formula  space group  case  theory  remark  result  experiment
ScTeCl  -  sheet  HSE06  -  ionization potential 7.6 eV  -
BaCa2Bi2  P-3m1, trigonal  -  GW (G0W0@PBE)  -  theoretical smallest direct gap 1.903 eV  -
TaCu  C2/m, monoclinic  under uniaxial strain of -0.5% in the [100] direction  ADP (force field)  doubtful: it relaxed to a cell whose proportions differ from the given one's by over 8%  energy relative to the unstrained cell 0.126 meV/atom; uniaxial stress, positive in tension -0.457 GPa  -
ringwoodite (dimagnesium silicate)  -  -  PBEsol  without LO-TO splitting  highest zone-center phonon 810 cm-1  highest zone-centre phonon = 834 cm⁻¹ (Raman)
Nb2AsP  Imm2, orthorhombic  (001) plane strained biaxially by +2%, remaining dimensions unchanged  PBE  -  mean distance to the nearest neighbour 2.601 Å; shortest distance from Nb to its first shell of neighbours 2.566 Å; longest distance from Nb to its first shell of neighbours 2.663 Å  -
Mo3SnS8  P-6m2, hexagonal  biaxially strained by -0.5% in the (0001) plane  rev-vdW-DF2  -  density of states within about 0.4 eV of the Fermi level 0.096 states/eV per atom; energy relative to the unstrained cell 0.842 meV/atom; mean in-plane stress, positive in tension -1.180 GPa  -
LaBiFe2O6  R3, rhombohedral  biaxially strained by +1.6% in the (0001) plane  HSE06  -  largest spin moment on one atom 4.060 μB  -
CuTiO2  R-3m  -  LDA  -  density of states within about 0.2 eV of the Fermi level 0.519 states/eV per atom; mean Fermi velocity 3.285 10⁵ m/s  -
RuPdGe  P4/nmm, tetragonal  -  LDA  doubtful  magnetic moment 0.0 μB/atom  -
ZrNb3N4  R-3m, rhombohedral  under 2 GPa  PET-MAD-S 1.6 (machine-learned potential)  -  volume 11 Å³/atom  -
rhombohedral lanthanum aluminium oxide  R-3c, rhombohedral  -  LAK  doubtful: it includes the strain energy of another functional's geometry  energy relative to the Imma structure -0.10 meV/atom  -
Ga4PAs2Sb  Pmm2  -  GFN1-xTB (tight binding)  -  volume 25 Å³/atom  -
EuAl4  I4/mmm, tetragonal  -  PBEsol  -  magnetic moment 1.4 μB/atom  saturation moment per atom = 1.36 μB (tetragonal BaAl4-type, single crystal, in a saturating field, 2 K, magnetisation versus field)
CdZn2S2Se  P3m1, trigonal  biaxially strained by -1.2% in the (0001) plane  PBE+D3(BJ)  -  hole mass (harmonic mean over directions) 0.352 m_e  -
Cd6S4SeTe  P3m1, trigonal  -  LDA  -  theoretical band gap 0.0 eV  -
ScTa3Fe8  P3m1, trigonal  ferromagnetic order  PBE  doubtful  magnetic moment 0.8 μB/atom  -
MoRu11  R32  -  GFN1-xTB (tight binding)  -  volume 14 Å³/atom  -
HfTiSe2Te2  P3m1, trigonal  -  r2SCAN+D3(BJ)  -  formation energy -1.2 eV/atom  -
PtNi3Si4  R3, rhombohedral  under 12 GPa  LDA  -  volume 11 Å³/atom  -
InAl2P3  P3m1, trigonal  -  HSE06  -  theoretical smallest direct gap 2.547 eV  -
SnP2S6  -  two-dimensional (2D) nanosheet, strained +4% along both in-plane axes  PBE  -  mean distance to the nearest neighbour 2.125 Å; height between the outermost atoms 3.396 Å; shortest distance from Sn to its first shell of neighbours 2.650 Å; longest distance from Sn to its first shell of neighbours 2.650 Å  -
Zr2Ti2Te3Se5  -  two-dimensional (2D) nanosheet  PBEsol  -  work function 5.1 eV  -
Ba2HfO4  I4/mmm, tetragonal  -  r2SCAN  doubtful: it includes the strain energy of another functional's geometry  formation energy -3.4 eV/atom  -
Nb4PtZn  C2/m, monoclinic  -  PBEsol  -  density of states within about 0.2 eV of the Fermi level 0.837 states/eV per atom  -